Compound; Space group; System; observed; Functional; Result
SnGa2Si2Te3; R3m, no. 160; -; -; r2SCAN+rVV10; energy of formation -0.23 eV/atom
NiK3SiO5; C2/m, no. 12; -; -; DFT-r2SCAN; "density 2.65 g/cm³; energy above competing phases 39 meV/atom; cohesive energy 4.63 eV/atom"
NiMnAs; P6_3/mmc, no. 194; -; -; DFT-r2SCAN; volume 14.4 Å³/atom
SnSr2S4; Ama2, no. 40; -; SnSr2S4 (orthorhombic): density 3.76 g/cm³ (X-ray density); DFT-PBE; "density 3.60 g/cm³; energy above competing phases 28 meV/atom; cohesive energy 4.07 eV/atom"
2H-WSeS; -; -; WSeS (alloy, P63/mmc): optical gap 1.77 eV (1 layer, micro-photoluminescence peak); r2SCANh; "calculated least direct gap 2.20 eV; density 8.10 g/cm³; energy above competing phases 9 meV/atom"
Pb2Y; Cmcm, no. 63; -; -; DFT-r2SCAN; "shear modulus 31 GPa; Young's modulus 79 GPa"
HfMgP2; R-3m, no. 166; -; -; DFT-HSE06; volume 18.7 Å³/atom
AgBr2; I-4, no. 82; -; -; r2SCAN+rVV10; volume 30.0 Å³/atom
ZnNa2Cl4; I-4, no. 82; -; -; r2SCANh; net moment 0.00 μB/atom
NaLiMnO3; C2/m; -; -; DFT-r2SCAN; energy of formation -2.12 eV/atom
LaLuO3; Cmcm; -; -; DFT-HSE06; net moment 0.00 μB/atom
Sr5O2F6; Cm, no. 8; spin polarization neglected; -; DFT-PBE; "density 3.75 g/cm³; cohesive energy 5.10 eV/atom"